DFT results

- Pd2LaO6 [P-31m]: r²SCAN calculated Eg 0.00 eV
- zircon-type scandium orthovanadate: r²SCAN calculated Eg 3.02 eV; vs observed: optical gap = 3.49 eV (77 K, lowest band of the luminescence excitation spectrum)
- Au2CdF8 [I4/m]: DD-r²SCANH with spin-orbit coupling calculated Eg 5.07 eV
- BeMg2N2 [P21/c]: HSE06 calculated Eg 4.09 eV
- LiMnP [P4/nmm]: HSE06 calculated Eg 1.37 eV
- bismuth orthovanadate [Cmcm]: PBE calculated Eg 0.42 eV
- CrCa2SbO6 [P21/m]: r²SCAN+U calculated Eg 2.12 eV
- BiPdCs3 [Cmcm]: HSE06 calculated Eg 0.17 eV
- ScCu3S3 [R-3]: HSE06 calculated Eg 1.95 eV; vs observed: ScCu3S3 (trigonal, P-3): band gap = 1.86 eV (thermal gap from conductivity)
- RaBaPo2Te2 [C2]: r²SCAN+rVV10 calculated Eg 0.51 eV
- lithium bisulfate [P1]: GW (G0W0@r²SCAN) calculated Eg 9.78 eV
- TaNiCsSe3 [Cmcm], spin-unpolarized: r²SCAN calculated Eg 0.00 eV